{"formula": "TaPt2Al5", "sg": "I4/mmm", "case": "on the lattice of TaNi2Al5", "xc": "PBEsol", "elastic tensor component C33 [GPa]": 316.6, "elastic tensor component C44 [GPa]": 139.7, "Poisson's ratio (Hill)": 0.326, "longitudinal acoustic velocity (polycrystalline average) [km s⁻¹]": 5.806, "speed of sound (shear waves, polycrystal) [km s⁻¹]": 2.950, "Debye temperature from elastic constants [K]": 411.4}
{"formula": "Ga7AlTe2Se6", "sg": "P3m1", "xc": "PET-MAD-S 1.6+D3(BJ) (machine-learned potential)", "elastic tensor component C44 [GPa]": 9.28, "Poisson's ratio (Hill)": 0.243}
{"formula": "thortveitite-type Mn2V2O7", "case": "-0.8% biaxial strain in the (001) plane", "xc": "r2SCAN", "lowest zone-centre optic mode frequency (negative when imaginary) [1/cm]": 98.83}
{"formula": "PbSnO3", "sg": "I4/m", "case": "at 5 GPa", "expt.": "PbSnO3 (Fd-3m) at ambient pressure: band gap = 2.8 eV (powder, UV-vis diffuse reflectance)", "xc": "HSE06", "calculated energy band gap [eV]": 2.7}
{"formula": "Y2ScNi9", "sg": "R-3m", "case": "at 3 GPa", "xc": "PBEsol", "mean atomic volume [Å^3/atom]": 13}
{"formula": "Li2SnF6", "sg": "P312", "xc": "PBEsol", "calculated min. direct gap [eV]": 5.154}
{"formula": "MnO", "sg": "Cm", "expt.": "MnO (Fm-3m): ordered moment = 4.79 μB (for Mn)", "xc": "B1WC", "highest spin moment of any atom [μ_B]": 4.376}
{"formula": "Sr3MoO6", "sg": "P2_1/c", "xc": "r2SCAN", "mean atomic volume [Å^3/atom]": 15}